First-principles data

tetragonal Fe3Co2Pt7 (space group P-4m2) / EAM (force field) / G_VRH 68.08 GPa / Young's modulus (Voigt–Reuss–Hill average) 186.7 GPa / elastic constant C11 300.7 GPa / elastic constant C12 215.5 GPa / elastic constant C13 213.9 GPa / elastic constant C33 290.0 GPa
cubic perovskite CsCdF3 (space group Pm-3m) / PBEsol / G_VRH 26.57 GPa / Young's modulus (Voigt–Reuss–Hill average) 70.03 GPa / elastic constant C11 113.3 GPa / elastic constant C12 39.45 GPa / elastic constant C44 21.26 GPa; vs observed: shear modulus 28.04 GPa (cubic perovskite, 298 K, Hill average of single-crystal elastic constants, ultrasonic pulse), C11 107.8 GPa (elastic wave velocities), C12 40.5 GPa (elastic wave velocities), C44 25 GPa (elastic wave velocities)
monoclinic Ru3CoNi4 (space group P2/m) / SevenNet-l3i5 (machine-learned potential) / G_VRH 84.02 GPa / Young's modulus (Voigt–Reuss–Hill average) 226.4 GPa / Poisson's ratio (Hill) 0.347 / polycrystalline longitudinal sound velocity 5.891 km s⁻¹ / isotropic aggregate V_S 2.852 km s⁻¹ / θ_D from the mean sound velocity 416.9 K
antifluorite magnesium germanide (space group Fm-3m) / PBEsol / G_VRH 43.92 GPa / Young's modulus (Voigt–Reuss–Hill average) 103.1 GPa / elastic constant C11 112.4 GPa / elastic constant C12 22.72 GPa / elastic constant C44 43.31 GPa / Poisson's ratio (Hill) 0.173; vs observed: shear modulus 46.8 GPa (Voigt average from measured stiffnesses), C11 118 GPa (single crystal, 298 K, adiabatic), C12 23 GPa (single crystal, 298 K, adiabatic), C44 46.5 GPa
NaAgAs (space group P63/mmc) / PET-MAD-S 1.6 (machine-learned potential) / G_VRH 22.27 GPa / Young's modulus (Voigt–Reuss–Hill average) 58.86 GPa / elastic constant C11 118.7 GPa / elastic constant C12 39.27 GPa / elastic constant C13 47.72 GPa / elastic constant C33 48.29 GPa
monoclinic VZnAs (space group C2) / MACE-MPA-0 (machine-learned potential) / G_VRH 33.46 GPa / Young's modulus (Voigt–Reuss–Hill average) 91.66 GPa
tetragonal Fe2PdNi (space group P4/mmm) / EAM (force field) (remark: doubtful: it relaxed to a cell whose proportions differ from the given one's by over 8%) / G_VRH 47.16 GPa / Young's modulus (Voigt–Reuss–Hill average) 128.2 GPa / elastic constant C11 178.4 GPa / elastic constant C12 144.5 GPa / elastic constant C13 142.2 GPa / elastic constant C33 158.9 GPa
triclinic In7As3PSb3 (space group P1) / PET-OMat-S+D3(BJ) (machine-learned potential) / G_VRH 22.85 GPa / Young's modulus (Voigt–Reuss–Hill average) 59.30 GPa / Poisson's ratio (Hill) 0.298 / H_V (empirical estimate) 3.450 GPa / polycrystalline longitudinal sound velocity 3.797 km s⁻¹ / isotropic aggregate V_S 2.038 km s⁻¹
tetragonal KLaCrO4 (space group I4mm) / MACE-MPA-0 (machine-learned potential) / G_VRH 33.56 GPa / Young's modulus (Voigt–Reuss–Hill average) 90.08 GPa / elastic constant C11 158.1 GPa / elastic constant C12 53.39 GPa / elastic constant C13 75.43 GPa / elastic constant C33 131.5 GPa
AlB2N2P (space group P3m1) / PET-OMAD-S (machine-learned potential) / G_VRH 122.1 GPa / Young's modulus (Voigt–Reuss–Hill average) 306.2 GPa / elastic constant C11 346.7 GPa / elastic constant C12 159.2 GPa / elastic constant C13 88.16 GPa / elastic constant C33 513.2 GPa
Li2ZnTaO4 (space group P-6m2) / PET-OMat-S (machine-learned potential) / G_VRH 53.81 GPa / Young's modulus (Voigt–Reuss–Hill average) 140.3 GPa / elastic constant C11 210.8 GPa / elastic constant C12 135.6 GPa / elastic constant C13 58.61 GPa / elastic constant C33 174.3 GPa
rhombohedral PtPdNi2 (space group R3m) / EAM (force field) / G_VRH 58.13 GPa / Young's modulus (Voigt–Reuss–Hill average) 158.0 GPa / elastic constant C11 283.1 GPa / elastic constant C12 153.8 GPa / elastic constant C13 130.8 GPa / elastic constant C33 286.6 GPa